Computed values

| Crystal | Space group | Theory | Computed energy band gap [eV] | experimental value |
|---|---|---|---|---|
| Ca4S3 | R-3m, No. 166 | r²SCAN+rVV10 | 0.0 | - |
| GeSi15F64 | P-43m, No. 215 | hybrid DFT (HSE06) | 9.3 | - |
| Ga8SiO14 | Pmc21 | hybrid DFT (HSE06) | 4.1 | - |
| K2GeAs2 | Ibam | HSE06+D3 | 1.6 | - |
| β-CdP2 | P4_32_12, No. 96 | an optimally tuned hybrid with spin-orbit coupling | 2.2 | band gap = 2.06 eV (single crystal, 300 K) |
| Bi7In8GaO24 | P1 | r²SCANh | 3.9 | - |
| HfTi2N3 | C2/m, No. 12 | DFT (r2SCAN) | 0.0 | - |
| AgCd3InS5 | P1, No. 1 | r²SCAN+rVV10 | 1.2 | - |